Computed values

Cs3AlBi2 [Pbca]
functional: r²SCAN+rVV10
density: 5.03 g/cm³
energy above competing phases: 32 meV/atom
cohesive energy: 2.34 eV/atom

SrCa(O2)2 [C2/m]
functional: DFT (r2SCAN)
net magnetic moment: 0.0 μB per atom

BeGaBO4 [R3], (11-20) face
functional: DFT (r2SCAN)
surface energy: 1.3 J/m²

Cs2ZrTe3 [P21/c], (100) face
functional: DFT (r2SCAN)
surface energy: 0.1 J/m²

KReO4 [I41/amd]
functional: DFT (r2SCAN)
density: 4.15 g/cm³
energy above competing phases: 32 meV/atom
cohesive energy: 5.32 eV/atom
experiment: KReO4 (tetragonal, I41/a): density 4.68 g/cm³

Mg2AsI6F [P-1], (01-1) surface
functional: DFT (r2SCAN)
surface energy: 0.1 J/m²

LaSc2IrTe6 [Cmc21]
functional: hybrid DFT (HSE06)
formation energy: -1.2 eV per atom

MnFeSi2 [P21], (102) surface
functional: DFT (r2SCAN)
surface energy: 1.9 J/m²

Tl2CdSiTe4 [I-42m]
functional: DFT (r2SCAN)
volume: 33 Å³ per atom

Cs8O [I4/m]
functional: DFT (r2SCAN)
least plasma energy over polarisations: 1.58 eV
ratio of the second-greatest to the greatest of the three principal plasma energies: 0.56
share of sunlight that a flat surface absorbs: 51 %
transmittance of daylight through a film 200 nm thick: 10 %
plasmonic quality −ε1/ε2 at 555 nm: 0.24
reflectance at 555 nm: 26 %

Bi2P3N7 [P-421m]
functional: DFT (r2SCAN)
volume: 12 Å³ per atom

PtNbO2 [P-6m2]
functional: DFT (r2SCAN)
density: 11.06 g/cm³
energy above competing phases: 392 meV/atom
cohesive energy: 6.24 eV/atom
states at Fermi level: 0.11 per eV per atom

MgTiTaN3 [C2/m]
functional: DFT (r2SCAN)
ratio of the second-greatest to the greatest of the three principal plasma energies: 0.95
share of sunlight that a flat surface absorbs: 43 %
transmittance of daylight through a film 200 nm thick: 0.00 %
plasmonic quality −ε1/ε2 at 555 nm: 0.72
reflectance at 555 nm: 45 %
contrast of the reflectance between polarisations at 555 nm: 33 points

ScAl3C3 [P63/mmc]
functional: r²SCAN+rVV10
bulk modulus: 179 GPa

SrLa2Si2O8 [R-3m]
functional: r²SCAN+rVV10
net magnetic moment: 0.0 μB per atom

Bi2O3 [C2/c]
functional: DFT (r2SCAN)
electronic permittivity by r2SCAN: 5.59

Mg2W3O8 [P63mc], temperature: 300
functional: DFT (r2SCAN)
lattice thermal conductivity in its best direction at 300 K by the Boltzmann equation in r2SCAN: 23.90 W/(m K)
mean lattice thermal conductivity with one isotope of each element at 300 K by the Boltzmann equation in r2SCAN: 20.14 W/(m K)
share of the heat-carrying phonons' scattering that is by four-phonon collisions at 300 K by the Boltzmann equation in r2SCAN: 2.0 %
free path beyond which half of the heat is carried at 300 K by the Boltzmann equation in r2SCAN: 104.5 nm
lattice thermal conductivity along a at 300 K by the Boltzmann equation in r2SCAN: 23.90 W/(m K)
lattice thermal conductivity along b at 300 K by the Boltzmann equation in r2SCAN: 23.90 W/(m K)

Tb3Al [Pm-3m]
functional: anisotropic Eliashberg theory in r²SCAN
superconducting temperature by anisotropic Eliashberg theory in r2SCAN: 4.5 K

NaVO3 [R3c]
functional: r²SCAN+rVV10
formation energy: -2.5 eV per atom
experiment: NaVO3 (C2/c): formation enthalpy -2.3751 eV/atom (298 K)

Li5Zn2Ni3In5O15 [C2]
functional: DFT (r2SCAN)
bulk modulus: 141 GPa

MgBe7Te8 [F-43m]
functional: r²SCAN+rVV10
density: 4.84 g/cm³
energy above competing phases: 48 meV/atom
cohesive energy: 3.55 eV/atom

Sr2TiWN4 [P4mm]
functional: DFT (r2SCAN)
contrast of the reflectance between polarisations at 633 nm: 20 points
mean ε2 of the transitions between bands from 800 to 2500 nm: 12.3
mean absorption of a small sphere in water from 700 to 1350 nm: 12.0 μm² per μm³
mean absorption of a small sphere in water from 400 to 700 nm: 21.8 μm² per μm³

ZnIn2NF5 [Pmn21]
functional: hybrid DFT (HSE06)
calculated band gap: 1.9 eV

BeB6C [C2/m]
functional: time-dependent r²SCAN
main peak of electron energy loss by TDDFT: 25.0 eV

RuGaAl [I4mm], temperature: 300
functional: Boltzmann equation in PET-MAD, on a structure that the potential relaxed and DFT didn't
mean lattice thermal conductivity at 300 K by the Boltzmann equation in a learned potential: 11.66 W/(m K)
lattice thermal conductivity in its best direction at 300 K by the Boltzmann equation in a learned potential: 12.31 W/(m K)
lattice thermal conductivity in its worst direction at 300 K by the Boltzmann equation in a learned potential: 10.36 W/(m K)
ratio of the best direction's lattice thermal conductivity to the worst's at 300 K by the Boltzmann equation in a learned potential: 1.19
mean lattice thermal conductivity with one isotope of each element at 300 K by the Boltzmann equation in a learned potential: 12.11 W/(m K)
mean width of the phonons, as a share of their frequency, at 300 K by the Boltzmann equation in a learned potential: 0.89 %

MgGe3N4 [P212121]
functional: r²SCAN+rVV10
volume: 13 Å³ per atom

K6AlO3 [C2/m], wavelength: 633, thickness: 10
functional: r²SCAN, from the optical spectrum
plasma energy of the free electrons: 1.84 eV

FeScAl(PO4)3 [R3c]
functional: r²SCAN+U
net magnetic moment: 0.0 μB per atom

MgGaAlO4 [P4122]
functional: DFT (r2SCAN)
density: 4.56 g/cm³
energy above competing phases: -17 meV/atom
cohesive energy: 5.62 eV/atom

AlNbO4 [I41md], temperature: 300
functional: Boltzmann equation in the hybrid HSE06
mean lattice thermal conductivity at 300 K by the Boltzmann equation in HSE06: 6.69 W/(m K)
lattice thermal conductivity in HSE06 at 300 K in the worst direction: 6.10 W/(m K)
ratio of the best direction's lattice thermal conductivity to the worst's at 300 K by the Boltzmann equation in HSE06: 1.15
mean width of the phonons, as a share of their frequency, at 300 K by the Boltzmann equation in HSE06: 3.47 %
share of the lattice thermal conductivity that is tunnelling between modes at 300 K by the Boltzmann equation in HSE06: 10.66 %
experiment: AlNbO4 (C2/m): thermal conductivity 2 W/(m K) (polycrystal, 90.6% dense, 298 K, laser flash with DSC heat capacity)

Tl2AgAl3Si3O12 [Cc], temperature: 300
functional: Boltzmann equation in PBEsol
mean lattice thermal conductivity at 300 K by the Boltzmann equation in PBEsol: 0.96 W/(m K)
lattice thermal conductivity in its worst direction at 300 K by the Boltzmann equation in PBEsol: 0.89 W/(m K)
ratio of the best direction's lattice thermal conductivity to the worst's at 300 K by the Boltzmann equation in PBEsol: 1.21
mean width of the phonons, as a share of their frequency, at 300 K by the Boltzmann equation in PBEsol: 4.05 %
share of the lattice thermal conductivity that is tunnelling between modes at 300 K by the Boltzmann equation in PBEsol: 48.90 %

CsBa2GeO4F [I4/mcm], (101) face
functional: DFT (r2SCAN)
surface energy: 0.6 J/m²